With r2SCAN+rVV10, we obtain for the (010) surface of GeRuSe in Pmn21 a surface energy γ of 1.57 J/m^2.
Calculations on Ra2TiO4 in No. 14 with r2SCAN yield a magnetic moment per atom of 0.00 Bohr magnetons per atom.
Calculations on Au2InGaTe4 in No. 82 with strained cells' levels (r2SCAN, without spin-orbit coupling) yield a DP constant for holes of 2.4 eV.
Calculations on SnF3 in No. 148 with HSE06 yield a calculated smallest direct band-gap energy Eg,dir of 4.73 eV and a calculated band-gap energy (incl. SOC) of 4.44 eV.
With r2SCAN, we obtain for Sc4Zr2SiS5 in No. 12 a width of the photon-energy range with indefinite permittivity of 0.00 eV, a chroma of 13, a L* colour parameter of 66, an a* value of 13, a CIE 1976 colour parameter b* of 1 and a smallest principal value of ħω_p of 2.26 eV.
With r2SCAN, we obtain for MgZn4InAlO8 in No. 6 a formation enthalpy of -2.12 eV/atom.
With r2SCAN, we obtain for BeSiSb2 in Pna21 a magnetic moment per atom of 0.00 Bohr magnetons per atom.
Calculations on Ag2Co2In(PO4)3 in No. 15 with r2SCAN+U yield a ρ_calc of 5.32 g/cm3 and an E_hull (compound itself excluded from the hull) of -3 meV/atom.
With r2SCAN, intrinsic part, bands filled at 300 K, we obtain for Hf3Si in No. 86 a SHC for spin along the spin-current direction (r2SCAN) of 55 ħ/e S/cm and a r2SCAN SHC of -100 ħ/e S/cm.
Calculations on a (010)-oriented surface of Sr3AgHClF3 in No. 44 with r2SCAN yield a surface energy γ of 0.54 J/m^2.
With r2SCAN+rVV10, we obtain for CaYPS in No. 160 a formation enthalpy of -2.10 eV/atom.
Calculations on Sr3TiNb4O15 in No. 7 with r2SCAN+rVV10 yield a maximum acousto-optic figure of merit M2 for longitudinal waves of 19.98 10⁻¹⁵ s³/kg, a maximum Brillouin figure of merit n⁷p²/(ρv) of 871 10⁻⁹ m² s/kg, a pressure coefficient of the mean refractive index of 7.18 10⁻³ per GPa and a largest stress-optical coefficient of 18.04 per TPa.
Calculations on SrMg2(PO4)2 in No. 147 with r2SCAN yield a formation enthalpy of -2.94 eV/atom.
With r2SCAN, we obtain for Pd6PH3 in No. 51 a K0 of 172 GPa.
With r2SCAN+rVV10, from the Fermi surface, we obtain for Lu3Se2S2 in C2/m a mean intraband plasma frequency of 3.53 eV.
With HSE06, we obtain for SiB4O8 in No. 121 a calculated Eg of 7.33 eV.
With r2SCAN+rVV10, we obtain for MgSnTe2 in P4/mmm a ρ_calc of 5.68 g/cm3, an E_hull (compound itself excluded from the hull) of 57 meV/atom, an energy of cohesion of 3.17 eV/atom and a DOS at the Fermi level of 0.05 per eV per atom.
Calculations on a (102)-oriented surface of Cu2Ga4Te7 in No. 5 with r2SCAN+rVV10 yield a surface energy γ of 0.50 J/m^2.
With r2SCAN, we obtain for a (01-15)-oriented surface of La2MgSiO6 in No. 148 a surface energy γ of 1.46 J/m^2.
Calculations on Cr3O5 in No. 15 with r2SCAN+U yield a CV/V (r2SCAN+U, harmonic, T = 298 K) of 2.98 MJ/(m³·K).
With r2SCAN, we obtain for a (010)-oriented surface of BeB2S4 in No. 7 an ionisation energy of 6.24 eV.
With r2SCAN, from the Fermi surface, we obtain for Cu2Si2As3P in No. 31 a mean intraband plasma frequency of 3.26 eV.
Calculations on Ti4N4IBr3 in P4mm with r2SCAN yield a ρ_calc of 3.80 g/cm3, an E_hull (compound itself excluded from the hull) of 36 meV/atom and an energy of cohesion of 5.11 eV/atom.
Calculations on Li2ZnGa in F-43m (spin-orbit: if heavy) with r2SCAN yield a r2SCAN electron-phonon resistivity at 300 K in the lowest-resistivity direction, including any SOC correction of 7.06 μΩ-cm, a ratio of worst-direction to best-direction resistivity in r2SCAN, after any SOC correction of 1.00, a phonon-limited resistivity at 77 K from the Ziman formula (r2SCAN, including any spin-orbit correction) of 0.98 μΩ-cm, a r2SCAN phonon-limited temperature coefficient of resistivity α at 300 K with any correction for spin-orbit coupling of 0.382 % per K, an electron transport relaxation time τtr at 300 K (Drude model, r2SCAN, incl. any SOC correction) of 12.7 fs and a ħω_p (r2SCAN, incl. any SOC correction) of 7.39 eV.
With r2SCAN, we obtain for BaPt2Ag in R-3m a V/N of 25.5 Å^3/atom.
With r2SCAN+U, we obtain for Ba4SrFeOs2O12 in No. 12 a V/N of 15.4 Å^3/atom.
Calculations on Zr3Mo2Ge3 in No. 193 with r2SCAN yield a K0 of 161 GPa.
With r2SCAN, we obtain for Mn2Ni8Ga4AlSi in R-3m a maximum magnetic moment on an individual atom of 3.72 μB, a μ_0M_s of 0.00 T, a Fermi-level spin polarization magnitude of 0.00 % and a min(E_non-FM) − EFM of -12 meV per magnetic atom.
With r2SCAN, we obtain for a (101)-oriented surface of SmReCo in No. 74 a surface energy γ of 1.54 J/m^2.
With r2SCAN, we obtain for LiBeP in No. 160 a V/N of 12.6 Å^3/atom. In experiments on LiBeP (P4/nmm), the volume is 13.15 Å³/atom (diffraction).
Calculations on HgGaAsBr2 in No. 70 (wavelength: 355, thickness: 2000, diameter: 80, bias: 5, gap: HSE06, bands: semilocal) with a photodiode's simulation (drift-diffusion, with HSE06's gap and AMSET on r2SCAN's bands) yield a photodetector bandwidth of 4.56 GHz, a quantum efficiency under 355 nm illumination of 100 %, a bandwidth × quantum efficiency of 4.56 GHz and a J_sat of 294.4 A/cm².
With r2SCAN, we obtain for KBaYWO6 in No. 216 (temperature: 900, carriers: electrons, doping: 19) an electron mobility μe at 900 K along the second-highest-mobility axis (AMSET) of 3 cm2/V·s, a POP share of the total electron scattering rate at 900 K (pure crystal) of 100 %, an inverse electron lifetime due to polar phonons in the impurity-free crystal at 900 K of 780.5 per ps, a μn from AMSET at 900 K and 10¹⁹ electrons/cm³ of 3 cm2/V·s, an electrical conductivity at an electron concentration of 10¹⁹ cm⁻³ and 900 K (AMSET) of 4 S/cm and an n-type PF_max at 900 K (AMSET, best axis) of 9.1 μW/(cm K²).